DFT results

| Crystal | Space group | System | Theory | Result | experiment |
|---|---|---|---|---|---|
| hexagonal TiTe2 | P63mc | - | HSE06 | density of states within about 0.2 eV of the Fermi energy 0.317 states/eV per atom | - |
| tetragonal Nb3FeRh2 | P4/mmm | - | HSE06 | density of states within about 0.2 eV of the Fermi energy 0.577 states/eV per atom; spin polarization around the Fermi energy 16.22 %; highest spin moment of any atom 2.971 Bohr magnetons | - |
| HgSnSbBi | R3m | - | PBEsol | density of states within about 0.2 eV of the Fermi energy 0.295 states/eV per atom; average Fermi velocity 5.451 10⁵ m/s; polycrystalline shear modulus in the Voigt-Reuss-Hill approximation 8.69 GPa; E_VRH 24.31 GPa; elastic constant C11 53.57 GPa; elastic constant C12 38.54 GPa | - |
| TaMo8 | I4/mmm | +1.5% shear strain between [001] and [100] | PBEsol | density of states within about 0.2 eV of the Fermi energy 0.519 states/eV per atom; elastic strain energy 1.092 meV atom⁻¹; τ 1.542 GPa | - |
| tetragonal WPtGe | P4/nmm | - | LAK | density of states within about 0.2 eV of the Fermi energy 0.608 states/eV per atom | - |
| MnInAl2 | I4/mmm | - | HSE06 | density of states within about 0.2 eV of the Fermi energy 0.395 states/eV per atom; spin polarization around the Fermi energy -20.96 %; highest spin moment of any atom 4.269 Bohr magnetons | - |
| trigonal Cu2ZrP2 | P-3m1 | uniaxial strain ∥ [0001]: +1.5% | r²SCAN+SOC | density of states within about 0.2 eV of the Fermi energy 0.132 states/eV per atom; elastic strain energy 2.172 meV atom⁻¹; uniaxial stress (+ tensile, − compressive) 2.921 GPa | - |
| hexagonal Zr2AgZn6 | P6/mmm | - | r²SCAN | density of states within about 0.2 eV of the Fermi energy 0.566 states/eV per atom | - |
| CaCuAgIn | F-43m | - | MS1 | density of states within about 0.2 eV of the Fermi energy 0.418 states/eV per atom; average Fermi velocity 8.345 10⁵ m/s | - |
| orthorhombic SrAu2AlSn | Imm2 | - | HSE06 | density of states within about 0.2 eV of the Fermi energy 0.416 states/eV per atom | - |
| orthorhombic Ti2PtPd | Cmmm | - | LDA | density of states within about 0.2 eV of the Fermi energy 1.035 states/eV per atom; average Fermi velocity 3.934 10⁵ m/s | - |
| monoclinic Ta3Ge5As | C2 | - | r²SCAN+SOC | density of states within about 0.2 eV of the Fermi energy 0.304 states/eV per atom | - |
| tetragonal W2IrCo | P4/mmm | - | r²SCAN+SOC | density of states within about 0.2 eV of the Fermi energy 0.555 states/eV per atom; average Fermi velocity 5.259 10⁵ m/s | - |
| cubic NbRhCo4 | F-43m | - | r²SCAN+rVV10 | density of states within about 0.2 eV of the Fermi energy 0.981 states/eV per atom; spin polarization around the Fermi energy -54.41 %; highest spin moment of any atom 1.890 Bohr magnetons | - |
| cubic TiPd7 | Fm-3m | - | PBEsol+SOC | density of states within about 0.2 eV of the Fermi energy 1.121 states/eV per atom | - |
| tetragonal Ti3Cu4 | I4/mmm | biaxially strained by -1% in the (001) plane | PBEsol | density of states within about 0.2 eV of the Fermi energy 0.528 states/eV per atom; spin polarization around the Fermi energy 2.09 %; highest spin moment of any atom 0.265 Bohr magnetons; elastic strain energy 1.870 meV atom⁻¹; average in-plane stress (tensile positive) -2.141 GPa | unstrained Ti3Cu4 (I4/mmm): ordered moment = 0.17 μB (single crystal, for Ti, 5 K, single-crystal neutron diffraction) |